Task: estimate the DFT-PBEsol result for NaZnSb (space group #129) ((001) biaxial strain, ε = +2%).
Answer: volume 24.4 Å³/atom
In the lab, unstrained NaZnSb (P4/nmm) shows a volume of 24.61 Å³/atom (diffraction).